DFT results

brookite titanium(IV) oxide / PBE / volume 11.0 Å³ per atom; vs experimental value: volume = 10.72 Å³/atom (diffraction)
Ge2Sn3SiN8 (space group No. 5) / LDA / volume 12.3 Å³ per atom
B2NP (space group R3m), (11-20) surface, 8.7 Å film / LDA / electron affinity χ 4.91 eV
GaAl2PAs2 (space group P3m1), neutral P interstitial, 24-atom cell, from the pure elements / LDA (remark: doubtful: it includes the strain energy of another functional's geometry) / defect formation energy 2.82 eV
TiSTe (space group No. 156) / PBE+D3(BJ) / lattice constant a 3.510 angstrom / c 6.079 angstrom / ρ 5.313 g/cc / average nearest-neighbor distance ⟨dNN⟩ 2.521 angstrom / average layer-to-layer distance 6.079 angstrom
PbSnO2 (space group P21/m), sheet, 2 layers / rev-vdW-DF2 / average nearest-neighbor distance ⟨dNN⟩ 2.222 angstrom / distance between the outermost atomic planes 7.574 angstrom / average layer-to-layer distance 5.074 angstrom
chalcopyrite zinc germanium diarsenide (space group No. 122), neutral interstitial Ge (Ge(i)), relative to the pure elements, supercell of 32 atoms / PBEsol (remark: doubtful: it includes the strain energy of another functional's geometry) / defect formation energy 2.30 eV
ordered InTe0.5Se0.5 (space group No. 8) / PET-MAD-S 1.6+D3(BJ) (machine-learned potential) / volume 32.3 Å³ per atom
ordered Ga0.25Al0.75N (space group No. 156), neutral antisite Ga on the Al sublattice (Ga(Al)) (site 1 of 3), relative to the pure elements, supercell of 32 atoms / PBEsol / defect formation energy 1.82 eV
ordered CdTe0.25S0.75 (space group No. 215) / RPBE / θD from the mean sound velocity 181.9 K
SnHfO4 (space group No. 109), (110)-oriented surface, slab thickness = 7.3 Å / PBE / surface energy γ 1.19 J/m^2
ordered Mg0.75Zn0.25O (space group No. 166), (11-20)-oriented surface, slab thickness = 6.0 Å / r2SCAN+D4 (remark: doubtful: it includes the strain energy of another functional's geometry) / surface energy γ 2.30 J/m^2